Formula & Symmetry & expt. & Theory & Remark & Formation energy [eV per atom] \\
\hline
RuNi & P3m1 & - & PBEsol & - & 0.15 \\
ZrTa$_2$MoSi$_2$ & Cm & - & HSE06 & doubtful: it includes the strain energy of another functional's geometry & -0.59 \\
Mg$_5$TiAl$_2$ & C222 & - & r²SCAN & - & 0.02 \\
yellow-phase caesium lead iodide & - & formation enthalpy = -538.9 kJ/mol (solution calorimetry in DMSO) & r²SCAN & - & -1.36 \\